(010) CCsNSe surface (Pnma), 6.3 Å film; EV93; computed minimum direct band gap: 3.504 eV
(010) O2Te surface (Fdd2), 13.2 Å film; r2SCAN+D4; computed minimum direct band gap: 3.887 eV; vs experiment: bulk O2Te (alpha-O2Te (paratellurite), P41212): smallest direct gap = 3.79 eV (powder, diffuse reflectance spectroscopy)
(100) Co2Cu5 surface (Immm), 6.1 Å film; PET-OMat-S (machine-learned potential); specific surface energy: 1.9 J/m²
SeSnTeZn (P63mc), atomically thin sheet, 1 layer; sX-LDA; computed Eg: 1.7 eV
(11-20) As3Cd2KZn2 surface (R-3m), 10.5 Å film; PBEsol; work function: 4.1 eV
AsIrZr (Imm2); r2SCAN+rVV10 (remark: doubtful: it includes the strain energy of another functional's geometry); formation energy from the elements: -1.0 eV atom⁻¹
(11-20) hexagonal Gd2O3 surface, 5.6 Å film; HSE06; net spin moment: 2.8 μB/atom
Co5Ga3 (Cmmm), Cd at the Ga position (8-fold site), 1 in 12; PBEsol; ΔE_sub: 1.8 eV
(110) Ni2W surface (Immm), 4.2 Å film; HISS; average DOS within approximately ±0.2 eV of the Fermi level: 0.562 states/eV per atom
Hf6PdSb (Pm-3); r2SCAN-L; average DOS within approximately ±0.4 eV of the Fermi level: 0.953 states/eV per atom
Ge5Ni5Pt3Si3 (Cm), neutral Ni-on-Ge antisite (site 2 of 4), 32-atom cell; LDA (remark: doubtful: the average over energy may be far from the value at the Fermi level itself, and can even change the other way); average DOS within approximately ±0.4 eV of the Fermi level: 0.447 states/eV per atom
(010) Mg2Pd3Pt surface (Cmmm), 12.1 Å film; HSE06 (remark: doubtful); average DOS within approximately ±0.2 eV of the Fermi level: 0.303 states/eV per atom
PdPtRhSn (Pmmm), neutral Sn vacancy, 32-atom cell, from the pure elements; HSE06 (remark: doubtful: it includes the strain energy of another functional's geometry); ΔEf: 4.3 eV
(110) half-Heusler HfRuSb surface, 8.8 Å film; r2SCAN+SOC; average DOS within approximately ±0.2 eV of the Fermi level: 0.949 states/eV per atom
(100) rutile-type CrO2 surface, 6.6 Å film; vdW-DF-cx; specific surface energy: 1.5 J/m²
Lu3Pd4 (R-3), Cu at the Pd position (site 2 of 3), 1 in 16; PBEsol; average DOS within approximately ±0.4 eV of the Fermi level: 0.493 states/eV per atom
Ir4RuW5 (P4/mmm); optB88-vdW (remark: doubtful: it includes the strain energy of another functional's geometry); formation energy from the elements: -0.2 eV atom⁻¹
InGaNAs (R3m), (11-20) surface, 5.6 Å film; HSE06; computed minimum direct band gap: 1.202 eV
GaAlP2 (Pmm2), neutral Ga vacancy (site 2 of 2), 48-atom cell; r2SCAN+rVV10; net spin magnetic moment per cell: 3 μ_B; maximum local spin moment: 0.363 μ_B
AlIn2Sr2 (C2/m), neutral interstitial H, 30-atom cell; r²SCAN; average DOS within approximately ±0.4 eV of the Fermi level: 0.452 states/eV per atom
Ag3Cu4 (Fmmm); r²SCAN; V/N: 14 Å³ per atom
Li8O2BrCl3 (Amm2); PBEsol; formation energy referenced to the I4/mmm phases of Li4OBr2 and Li4OCl2: 3.998 meV/atom
AgAu4Ga2La (R-3m); HSE06 (remark: doubtful: it includes the strain energy of another functional's geometry); formation energy from the elements: -0.4 eV atom⁻¹
Co2Cu3NiRu (Amm2); SevenNet-0 (machine-learned potential); V/N: 12 Å³ per atom
(11-20) hexagonal NTa2 surface (P-31m), 10.5 Å film; HSE06; work function: 3.9 eV
(001) ClI4Rb5 surface (Immm), 12.7 Å film; r²SCAN; nearest-neighbor distance averaged over all atoms: 3.556 angstrom; geometric slab thickness excluding atomic radii: 10.16 angstrom; separation of the closest pair of atoms: 3.439 angstrom
NiRh2Al3 (P-3m1), neutral Al vacancy (8-fold site), 36-atom cell, from the pure elements; PBEsol; ΔEf: 2.4 eV
Mg2Pt3Zr (P-3m1), neutral Pt vacancy (next to 5 Mg and 3 Zr), 36-atom cell, from the pure elements; r²SCAN; ΔEf: 1.7 eV
Se2Ta (P-6m2), Sb at the Ta position (site 1 of 3), 1 in 12; r2SCAN+D3(BJ); average DOS within approximately ±0.4 eV of the Fermi level: 0.589 states/eV per atom
HfS2Se2Ti (P2/m), atomically thin sheet, 1 layer; LDA; average DOS within approximately ±0.2 eV of the Fermi level: 0.146 states/eV per atom
(11-20) AsSc2Te surface (P63/mmc), 5.9 Å film; r²SCAN; specific surface energy: 1.1 J/m²
Ag3Cu3Pt2 (C2/m); PET-OMat-S (machine-learned potential); formation energy from the elements: 0.0 eV atom⁻¹